Experimentally, unstrained MnPt3 (Cu3Au type, Pm-3m) has an ordered moment of 3.64 μB (for Mn). At the r²SCAN+rVV10 level, L12 MnPt$_{3}$ [Pm-3m, #221] (+0.8% (110) biaxial strain) shows a density of states within about 0.2 eV of the Fermi level of 0.722 states/eV per atom, a mean Fermi velocity of 4.684 10⁵ m/s, a spin polarisation near the Fermi level of 20.88 % and a largest spin moment on one atom of 4.051 μB.
At the vdW-DF3-opt1 level, Pb$_{2}$Te$_{3}$ [R-3m, #166] shows a density of states within about 0.2 eV of the Fermi level of 0.839 states/eV per atom.
According to r²SCAN, BaLa$_{3}$Al$_{8}$ [P3m1, #156] has a resistivity at 300 K of 75.6 μΩ cm.
At the r²SCAN+rVV10 level, PbCdSe2 [R3m] shows a calculated smallest direct gap of 1.652 eV.
At the r²SCAN+D3(BJ) level, PdO$_{2}$ [P6$_{3}$mc, #186] (+1.5% (0001) biaxial strain) shows a volume of 11.5 Å³ per atom.
At the PET-OMAD-S (machine-learned potential) level, K2LaRuO6 [Fm-3m] shows a volume of 15.4 Å³ per atom.
At the PET-MAD-S 1.6 (machine-learned potential) level, HfPb$_{2}$GeO$_{8}$ [Pmmm, #47] shows a volume of 12.5 Å³ per atom.
According to OFR2, TaHf2W3 [P4/mmm] has a volume of 17.5 Å³ per atom.
According to AM05, CaCu$_{2}$O$_{4}$ [I4$_{1}$/a, #88] has a volume of 10.9 Å³ per atom.
According to PBEsol, Sr3Co2O6 [I4/mmm] has a transverse speed of sound in a polycrystal of 3.491 km/s and an elastic Debye temperature of 495.4 K.
According to LDA, MgInBr2Cl [P4/mmm] has an elastic constant C13 of 21.93 GPa, an elastic constant C33 of 81.00 GPa, an elastic constant C44 of 17.65 GPa, a Poisson's ratio (Hill average) of 0.279, a longitudinal speed of sound in a polycrystal of 3.853 km/s and a transverse speed of sound in a polycrystal of 2.134 km/s.
According to r²SCAN, Ba2MgS2Br2 [I4/mmm] has a hole mass (harmonic mean over directions) of 0.824 m_e.
At the r²SCAN+SOC level, Cd$_{2}$AgZn [P4mm, #99] (constrained to the Au$_{2}$AgZn lattice) (remark: doubtful) shows a mean Fermi velocity of 12.62 10⁵ m/s.
According to HSE06, HfTiZnIn [P4mm] has a density of states within about 0.2 eV of the Fermi level of 0.794 states/eV per atom and a mean Fermi velocity of 3.095 10⁵ m/s.
At the RPA@PBEsol level, ScTiRuFe [F-43m, #216] (remark: doubtful: it includes the strain energy of another functional's geometry) shows an energy of formation of -0.37 eV per atom.
At the HSE06 level, VW [Fd-3m, #227] (constrained to the TaW lattice) shows a calculated band gap of 0.00 eV.
At the r²SCAN level, ilmenite-type ZnSiO$_{3}$ [R-3, #148] (-1.5% uniaxial deformation along [1-100]) shows a calculated smallest direct gap of 4.928 eV.
At the PBEsol level, CaPb2F6 [Immm] (on the lattice of SrPb2F6) shows a static permittivity of 28.5.
At the PBEsol+SOC level, ThOsH$_{6}$ [R-3m, #166] (remark: doubtful) shows a hole mass (harmonic mean over directions) of 2.273 m_e.
At the PBEsol level, BaSe$_{3}$ [P-42$_{1}$m, #113] (+3.6% uniaxial deformation along [100]) shows an energy relative to the unstrained cell of 3.671 meV/atom and a uniaxial stress, positive in tension of 1.196 GPa.
According to rev-vdW-DF2, PtAl4Sn [P4/mmm] (on the lattice of PtAl4Ge) has a density of states within about 0.2 eV of the Fermi level of 0.231 states/eV per atom.
According to LDA, AgAlTe2 [Pmn21] (-1.6% biaxial strain in the (100) plane) has a density of states within about 0.2 eV of the Fermi level of 0.055 states/eV per atom, an energy relative to the unstrained cell of 3.454 meV/atom and a mean in-plane stress, positive in tension of -1.126 GPa.
At the MACE-MPA-0 (machine-learned potential) level, Zr$_{2}$Ti$_{2}$PbP [I4mm, #107] shows a volume of 19.1 Å³ per atom.
At the HSE06 level, InAl$_{3}$N$_{2}$As$_{2}$ [P3m1, #156] shows a calculated band gap of 0.00 eV.
At the AM05+SOC level, PtNi5 [P-6m2] (on the lattice of CoNi5) shows a calculated band gap of 0.00 eV.
According to PBEsol, Hf$_{2}$ZrRh [P4/mmm, #123] (-1.6% uniaxial deformation along [110]) has a lowest optical phonon at the zone centre (negative if imaginary) of 81.06 cm⁻¹.
At the PBEsol level, YAgHfS$_{4}$ [Imma, #74] (remark: without LO-TO splitting) shows a top optical phonon of 351 cm⁻¹.
Experimentally, Cu3SbS4 (I-42m) has a formation enthalpy of -248 kJ/mol (powder, 298 K, EMF). According to r²SCAN, Cu$_{3}$SbS$_{4}$ [P-43m, #215] has an energy of formation of -0.33 eV per atom.
According to MVS, epsilon-FeSi-type NiSi (remark: doubtful: the average over energy may be far from the value at the Fermi level itself, and can even change the other way) has a density of states within about 0.2 eV of the Fermi level of 0.311 states/eV per atom.
At the rVV10 level, Ti$_{2}$Co$_{3}$Al [Cmmm, #65] (remark: doubtful: it includes the strain energy of another functional's geometry) shows an energy of formation of -0.51 eV per atom.
According to DD-r²SCANH, NbIrSn [F-43m, #216] (+1.6% (001) biaxial strain) has a calculated band gap of 0.98 eV.
According to LDA, VZr2Se3S3 [P1] has a density of states within about 0.4 eV of the Fermi level of 0.479 states/eV per atom, a spin polarisation near the Fermi level of 62.71 % and a largest spin moment on one atom of 1.005 μB.